First-principles data

| compound | symmetry | system | theory | remark | result | experimental value |
|---|---|---|---|---|---|---|
| Rb2HfO2F2 | I4/mmm, #139 | - | r2SCAN | - | shear modulus 31 GPa; Young's modulus 81 GPa | - |
| Zr15GeO32 | I-42m, #121 | - | r2SCAN | - | formation energy -3.59 eV per atom | - |
| CuGe(211) | P213, #198 | - | r2SCAN | - | surface energy 0.08 J/m² | - |
| TiBeB | P63/mmc | (10-14) surface, slab: large | r2SCAN | - | adsorption energy of Cl by r2SCAN -2.79 eV; adsorption energy of OH by r2SCAN -2.72 eV; adsorption energy of Cl less that of OH by r2SCAN -0.07 eV | - |
| MnB | Cmcm | (130) surface | PBEsol | - | surface energy 3.49 J/m² | - |
| BaLaInTiO6 | R3, #146 | - | r2SCAN | - | net magnetic moment 0.00 μB per atom | - |
| TlMg12Zn3Se16 | I-43m, #217 | - | r2SCAN | - | calculated band gap 0.32 eV | - |
| NdIr2 | Fd-3m | - | r2SCAN | - | density 15.70 g/cm³; energy above competing phases -124 meV/atom; states at Fermi level 0.40 per eV per atom | - |
| Zr2GaN(10-11) | P63/mmc, #194 | - | r2SCAN | - | work function 3.78 eV | - |
| CaYAlTiO6 | Pc | - | r2SCAN | - | density 4.68 g/cm³; energy above competing phases 9 meV/atom; cohesive energy 6.69 eV/atom | - |
| TlAlAs2 | P-4m2, #115 | - | r2SCAN+rVV10 | - | density 6.07 g/cm³; energy above competing phases 81 meV/atom; cohesive energy 3.29 eV/atom | - |
| Zn2Pt3O8 | P4332, #212 | - | r2SCAN | - | formation energy -0.87 eV per atom | - |
| BiZr2O2 | I4/mmm, #139 | - | r2SCAN | - | elongation of the equilibrium shape 1; flatness of the equilibrium shape 1.33; share of the equilibrium shape on its main form of face 42 %; mean surface energy of the equilibrium shape 1.00 J/m²; formation energy of a 5 nm particle -2.239 eV per atom; sphericity of the equilibrium shape 0.94 | - |
| MgSiAs2 | Pna21 | - | r2SCANh | - | formation energy -0.43 eV per atom | - |
| Nb3Rh4Sb4 | P-43m, #215 | - | r2SCAN | - | volume 21.2 Å³ per atom | - |
| Cd2Zn2PSe2Br | P2221, #17 | - | r2SCANh | - | calculated band gap 2.02 eV | - |
| V6WSe10S4 | R3, #146 | - | r2SCAN+rVV10 | - | bulk modulus 44 GPa | - |
| SrGa2Te4 | I422 | - | r2SCAN+rVV10 | - | shear modulus 18 GPa; Young's modulus 46 GPa | - |
| Sm3Ru4Ge13 | Pm-3n, #223 | - | r2SCAN | - | volume 18.5 Å³ per atom | volume 18.32 Å³/atom (diffraction) |
| Pd2Bi3(0001) | P63/mmc, #194 | - | r2SCAN | - | work function 4.13 eV | - |
| La2HfO5 | Pnma, #62 | - | HSE06 | - | formation energy -3.61 eV per atom | - |
| Sr2Ag5Sn3(011) | Ibam, #72 | - | r2SCAN | - | work function 3.70 eV | - |
| HgScIO6 | P-31c, #163 | - | r2SCAN+D4 | - | bulk modulus 114 GPa | - |
| AcInGe(041) | Cmcm, #63 | - | r2SCAN | - | work function 2.97 eV | - |
| tetragonal Nb4N3(001) | - | - | r2SCAN | - | surface energy 1.83 J/m² | - |
| silver iodide | C2/c, #15 | - | HSE06+D3 | - | calculated least direct gap 1.77 eV; calculated band gap with spin-orbit coupling 1.68 eV; density 6.48 g/cm³; energy above competing phases 49 meV/atom | AgI (phase not stated): band gap 2.8 eV (298 K), density 5.68 g/cm³ (298 K); AgI (wurtzite, P63mc): band gap 2.8 eV (300 K) |
| CsY3Te4 | R-3m | - | PBEsol | - | net magnetic moment 0.00 μB per atom | - |
| K2La2S3 | R-3m | - | r2SCAN+rVV10 | - | formation energy -1.94 eV per atom | - |
| Hf12Nb37Ge23 | Pm, #6 | - | r2SCAN | - | formation energy -0.56 eV per atom | - |
| Ti9Ta3Pd2Au14C8 | P-3m1 | - | r2SCAN | - | bulk modulus 175 GPa | - |
| Be2BPN4 | I-42m | (110) surface | r2SCAN | may be polar | surface energy 2.98 J/m² | - |
| Sr3V2O8 | R-3m | - | HSE06 | - | calculated least direct gap 5.48 eV; calculated band gap with spin-orbit coupling 5.29 eV | band gap 3.45 eV (powder, 295 K, UV-visible diffuse reflectance) |